DFT results

| Formula | Space group | Functional | Computed smallest valence-to-conduction band separation at the same k-point [eV] | Computed E_gap with SO coupling [eV] | experiment |
|---|---|---|---|---|---|
| orthorhombic tin selenide | Pnma, no. 62 | HSE06 hybrid DFT | 1.07 | 0.90 | smallest direct gap = 1.06 eV (orthorhombic layered, single crystal, 300 K, spectroscopic ellipsometry), band gap = 0.9 eV (orthorhombic) |